1. RbBaTaO4 (P4/nmm): HSE06 theoretical E_g 3.59 eV
2. SrVSi2O6 (C2/c): HSE06 theoretical E_g 3.46 eV
3. Ag2ZnSiSe4 (I222): HSE06 theoretical E_g 1.60 eV
4. Ge11RuSi12O48 (#5): r2SCAN theoretical E_g 1.41 eV
5. K3TlNbO3F3 (#107): G0W0 with spin-orbit coupling theoretical E_g 3.63 eV
6. Ni5AlSe (#123): r2SCAN theoretical E_g 0.00 eV
7. Ba4Sc2Hf2O11 (#139): HSE06 theoretical E_g 3.51 eV
8. Lu2Zr5O13 (#119): an optimally tuned hybrid with spin-orbit coupling theoretical E_g 5.01 eV
9. SrLuScGa2OS6 (P312): DD-RSH-CAM with spin-orbit coupling theoretical E_g 3.45 eV
10. BeHgGe2As4 (#82): r2SCAN+rVV10 theoretical E_g 0.50 eV
11. ordered In0.5Al0.5F2 (#140): r2SCAN theoretical E_g 3.33 eV
12. matlockite-type NdOCl: r2SCAN0 (remark: 4f levels left out) theoretical E_g 7.16 eV; vs lab value: NdOCl (P4/nmm): band gap = 4.57 eV (nanostructure)
13. Sr3Ga3Ge2TaO14 (#150): HSE06 theoretical E_g 5.37 eV
14. LaBe3H9 (#1): DD-r2SCANH with spin-orbit coupling theoretical E_g 5.64 eV
15. Ru2Si3 (#29): HSE06 theoretical E_g 1.08 eV; vs lab value: Ru2Si3 (Pbcn): band gap = 1.1 eV (300 K)
16. Ag3SbTe4 (#12): r2SCAN+rVV10 theoretical E_g 0.00 eV
17. Zn2ZrTe4 (#166): r2SCAN theoretical E_g 0.00 eV
18. BTe (#194): HSE06 theoretical E_g 1.64 eV
19. BiAlO3 (#87): HSE06 theoretical E_g 3.12 eV
20. Ni2IrPt2Cu9Ga2 (#10): r2SCAN+rVV10 theoretical E_g 0.00 eV
21. KCu2AsS4 (#121): r2SCAN+rVV10 theoretical E_g 0.86 eV
22. Ag11Hg6InGe6S24 (#1): r2SCANh theoretical E_g 1.40 eV
23. half-Heusler TiPtSn (F-43m): r2SCAN theoretical E_g 0.98 eV
24. P2O3 (P-1): HSE06+D3 theoretical E_g 1.82 eV
25. Sr2HfZrO6 (#14): r2SCAN theoretical E_g 4.51 eV
26. Pd3Te2 (#155): PBEsol theoretical E_g 0.00 eV
27. MgGa3SnP5 (#1): HSE06 theoretical E_g 2.03 eV
28. HfGa (#63): r2SCAN theoretical E_g 0.00 eV
29. Li4CaAs2 (#166): r2SCAN+rVV10 theoretical E_g 1.33 eV
30. Cs4Hf10Zr4C7O14 (#146): r2SCAN theoretical E_g 0.00 eV
31. K2Ra2BaO4 (Cm): HSE06 theoretical E_g 2.27 eV
32. RbThSnP3 (#63): r2SCAN+rVV10 theoretical E_g 0.67 eV